Calculated properties

HfMo3C4 (space group Cmmm) was studied in HISS, where its Debye temperature (elastic) equals 708.0 K.
Within ωB97X, Ga2 Hg1 S2 Se2 (space group C2) (+4.5% [100]/[010] shear strain) is found to have a computed direct gap E_g,dir of 6.384 eV.
Within DFT-PBEsol, Cu1 Ge1 Ti2 (space group P4/mmm) ((001) biaxial strain, ε = +0.5%) is found to have an average DOS within approximately ±0.2 eV of the Fermi level of 1.002 states/eV per atom, a mean magnitude of the group velocity on the Fermi surface of 2.608 10⁵ m/s, a strain energy of 0.299 meV atom⁻¹ and an average in-plane stress (tensile positive) of 0.581 GPa.
WZnAl2 (space group I-4m2) was studied in mBEEF, where its E_f equals -0.12 eV per atom.
Co4 Ni1 Pd1 Y6 (space group I4/mmm) was studied in optB88-vdW, where its average DOS within approximately ±0.4 eV of the Fermi level equals 0.625 states/eV per atom, its spin polarization near the Fermi level equals -3.02 % and its maximum spin magnetic moment on a single atom equals 0.851 Bohr magnetons.
Co1 Cu1 Ti2 (space group Imm2) was studied in DFT-PBEsol, where its E_f equals -0.14 eV per atom.
Within GFN1-xTB (tight binding), Al2 In1 P3 (space group I-4m2) (+2% (001) biaxial strain, out-of-plane dimension fixed) is found to have a strain energy of 8.533 meV atom⁻¹ and an average in-plane stress (tensile positive) of 2.823 GPa.
Cd2 Cu1 Ga1 Se4 (space group I-42m) was studied in evGW0@r²SCAN, where its computed VBM–CBM gap equals 0.81 eV.
Fe2 Nb1 Sb2 V1 (space group P-4m2) was studied in HSEsol+SOC, where its computed VBM–CBM gap equals 1.20 eV.
Br1 Cd1 I3 Zn1 (space group P1) was studied in MACE-MPA-0+D3(BJ) (machine-learned potential), where its E_f equals -0.90 eV per atom.
Al3 Ir2 Ni1 Ti3 (space group P-62m) ((0001) biaxial strain, ε = +4.5%) was studied in DFT-HSE06, where its computed VBM–CBM gap equals 0.00 eV.
Within DFT-r2SCAN, Ba2OTe (space group P4/nmm) (+3% shear strain between [001] and [100]) is found to have a static ε_r of 15.9.
Within PET-OMAD-S (machine-learned potential), Al2 Ga1 P3 (space group Imm2) (remark: without LO-TO splitting) is found to have a highest phonon wavenumber at q = 0 (without LO–TO splitting) of 433 cm⁻¹.
Within SevenNet-0 (machine-learned potential), Cd1 F4 Rb2 (space group I4/mmm) is found to have a VRH shear modulus G of 15.53 GPa, an E_Hill of 40.49 GPa, a second-order elastic constant C11 of 66.17 GPa, a second-order elastic constant C12 of 16.78 GPa, a second-order elastic constant C13 of 20.82 GPa and a second-order elastic constant C33 of 60.90 GPa.
TiTaPtAl3 (space group Amm2) was studied in WC, where its computed VBM–CBM gap equals 0.00 eV.
CsNaOsO4 (space group I-4) was studied in HISS+SOC, where its K_0 equals 16 GPa.
Within DFT-HSE06, Pt1 S2 Se1 Sn1 (space group C2/m) is found to have a computed direct gap E_g,dir of 1.998 eV.
Within DD-r²SCANH, Li2 P1 Sb1 Sr2 (space group P-6m2) (in the unit cell of Li2Sr2PAs) is found to have a computed direct gap E_g,dir of 1.856 eV.
Al1 In3 Sc2 Se6 (space group Cm) was studied in DFT-PBEsol, where its S-wave velocity of the polycrystalline material equals 2.141 km/s and its Debye temperature (elastic) equals 246.6 K.
Within HSE03+SOC, Pd1 Sb1 Sr1 (space group P63/mmc) is found to have a lowest zone-centre optic mode frequency (negative when imaginary) of 51.45 cm⁻¹.
Ag2 Cd1 Mg1 Sc2 Te6 (space group P1) was studied in PET-OMat-S (machine-learned potential), where its S-wave velocity of the polycrystalline material equals 1.125 km/s and its Debye temperature (elastic) equals 116.3 K.
In2Ga2Se3Te (space group Cm) (-1% biaxial strain in the (100) plane) was studied in SevenNet-0+D3(BJ) (machine-learned potential), where its lowest zone-centre optic mode frequency (negative when imaginary) equals 31.20 cm⁻¹.
Within HSE06+D3(BJ), sulfur(IV) oxide (SO2) (space group P42/mbc) is found to have a lowest zone-centre optic mode frequency (negative when imaginary) of -28.51 cm⁻¹.
Within DFT-r2SCAN, chalcopyrite CGSe (+1.6% axial strain in the [100] direction) is found to have a V/N of 21.9 A^3/atom. Experiment gives unstrained CuGaSe2 (I-42d) a volume of 21.76 Å³/atom (293 K, diffraction).
niobium(IV) carbide (NbC) (space group Pm-3m) was studied in rMS-RPBEl, where its V/N equals 13.9 A^3/atom. As measured, NbC (Fm-3m) has a volume of 11.16 Å³/atom (diffraction).
Within HSE12s, Cd2 Sc1 (space group P6/mmm) is found to have a K_0 of 65 GPa.
Within PET-OMAD-S (machine-learned potential), Al4 Au5 Ca2 Pt1 (space group Cmmm) is found to have a Debye temperature (elastic) of 260.2 K.
Within PET-OMat-S (machine-learned potential), As2 Ga3 In1 N2 (space group R3m) is found to have a second-order elastic constant C44 of 29.92 GPa, a ν_H of 0.328, a Vickers hardness predicted by an empirical model of 4.411 GPa, a polycrystalline P-wave velocity of 4.492 km/s, a S-wave velocity of the polycrystalline material of 2.274 km/s and a Debye temperature (elastic) of 287.2 K.
Within DFT-PBEsol, B1 Ba1 Na1 O3 (space group C2/m) is found to have a static ε_r of 10.8.
RbGaGeCl6 (space group P312) was studied in PBEsol+D3(BJ) (remark: doubtful), where its hole effective mass (harmonic mean over directions) equals 6.376 m_0.
Within SevenNet-0 (machine-learned potential), Ca1 Mg2 O8 P2 (space group R-3) is found to have a second-order elastic constant C44 of 33.71 GPa, a ν_H of 0.256, a polycrystalline P-wave velocity of 6.084 km/s, a S-wave velocity of the polycrystalline material of 3.483 km/s and a Debye temperature (elastic) of 514.4 K.
Within DFT-PBEsol, TiAg3 (space group P63/mmc) is found to have a magnetic moment per atom of 0.22 μB/atom.